Computed values

r2SCAN gives CaF6LiY (space group C2/c, monoclinic) a formation energy of -4.1 eV per atom.

r²SCAN+rVV10 gives AuLuSe2 (space group P2/c, monoclinic) a formation energy of -1.2 eV per atom.

r2SCAN predicts that CsLuMo2O8 (space group P-3m1) has a formation energy of -2.6 eV per atom.

r2SCAN predicts that Lu2O10U3 (space group P-1, triclinic) has a formation energy of -3.7 eV per atom.

HSE06 gives BaSeO3 (space group P21/m) a formation energy of -1.9 eV per atom. As measured, it has a formation enthalpy of -1041 kJ/mol.

r²SCAN+U gives CaCoO6Si2 pyroxene a formation energy of -2.9 eV per atom.

r2SCAN gives Ca2LiMg (space group Fm-3m, cubic) a formation energy of 0.0 eV per atom.

HSE06+D3 predicts that BiNaSSe (space group Cc, monoclinic) has a formation energy of -0.8 eV per atom.